Crystal; Space group; Case; expt.; Theory; Remark; Result
Zr2NiGa3; Cm; -; -; r2SCAN; -; energy of the cheapest swap of two unlike atoms 0.00 eV
monoclinic Nb6C5; -; -; -; r2SCAN; -; formation energy -0.70 eV/atom
La32N31S(100); Pm-3m; -; -; r2SCAN; -; surface energy 0.61 J/m2
Ba3In2O6; I4/mmm; -; -; G₀W₀@r2SCAN (with r2SCAN's spin-orbit coupling added); -; "calculated least direct gap by G0W0 with spin-orbit coupling 3.08 eV; calculated excess of the least direct gap over the band gap by G0W0 with spin-orbit coupling 0.55 eV"
RaCo2V2O8; I41/acd; -; -; r2SCAN+U; -; net magnetic moment 0.00 μB/atom
MnPt7Ge2(001); I4/mmm; -; -; RPBE; -; "adsorption energy of OH by RPBE -0.07 eV; adsorption energy of OOH by RPBE 3.52 eV; adsorption energy of OH less that of OOH by RPBE -3.589 eV"
L21 Pd2HfAl(111); -; -; -; r2SCAN; -; work function 4.67 eV
Y4GaGe3; Pmm2; -; -; r2SCAN; -; bulk modulus 83 GPa
Li4BaMg2; I4/mmm; -; -; r2SCAN+rVV10; the magnetic order is undecided; net magnetic moment 0.07 μB/atom
ScNbO4; C2/m; -; ScNbO4 (P2/c): optical gap 4.8 eV (from a fit with excitons, not a Tauc plot, at room temperature, by diffuse reflectance, on a powder); HSE06; -; "calculated least direct gap 5.40 eV; density 4.11 g/cm³; energy above competing phases -50 meV/atom"
Cd5SeS4; Cmc21; -; -; DD-RSH-CAM with spin-orbit coupling; -; calculated band gap 2.59 eV
verbeekite (PdSe2); -; interstitial Cu atom; -; the study of a defect (r2SCAN, against HSE06's band edges); -; "defect's formation energy in mid-gap, under the growth that favours it 0.42 eV; interstitial's formation energy in mid-gap, from its element 0.20 eV"
Y3Pd2In3(170); Cmcm; -; -; r2SCAN; -; work function 3.44 eV
GeMoO2; P2/c; -; -; r2SCAN+U; -; "largest atomic moment 1.68 μB; magnetisation 0.00 T; size of the spin polarisation at Fermi level 0.00 %; lead of parallel spins over the best other order -146 meV per magnetic atom"
SrRhO3; Pnma; -; -; r2SCAN; -; "largest atomic moment 0.50 μB; magnetisation 0.19 T; size of the spin polarisation at Fermi level 100 %; lead of parallel spins over the best other order 27 meV per magnetic atom"
La3MnGaS7; P63; -; -; HSE06; -; "calculated least direct gap 3.14 eV; calculated band gap with spin-orbit coupling 3.03 eV"